crystal; space group; system; experimental value; method; result
PdSn2; I4/mcm; -; PdSn2 (I41/acd): formation enthalpy -150 kJ/mol, or -0.518 eV per atom (at 300 K, by direct drop calorimetry); r2SCAN meta-GGA; ΔHf -0.27 eV/atom
Sr2GdTaO6; P2_1/c; -; -; HSE06 hybrid DFT; theoretical band gap 5.30 eV
UHf3C4; Pmmm; -; -; r2SCAN meta-GGA; "crystallographic density Dx 12.87 g/cc; ΔE vs. competing phases 20 meV/atom; cohesive energy 7.74 eV/atom; total DOS at the Fermi energy 0.31 per eV per atom"
ZnGa2SnN4; Pc; (230) surface; -; r2SCAN meta-GGA; surface energy per unit area 1.70 J/m^2
Pd2PtSb3; P6_322; -; -; r2SCAN meta-GGA; B0 122 GPa
LiHg32Be6MoSe40(0 0 1) surface; P-4; -; -; r2SCAN+rVV10; surface energy per unit area 0.40 J/m^2
Bi12RhTa2ReO28; P1; -; -; HSE06 hybrid DFT; ΔHf -1.45 eV/atom
Hf3Bi2N2; R-3m; -; -; r2SCAN meta-GGA; "crystallographic density Dx 12.42 g/cc; ΔE vs. competing phases 81 meV/atom; cohesive energy 5.84 eV/atom; total DOS at the Fermi energy 0.31 per eV per atom"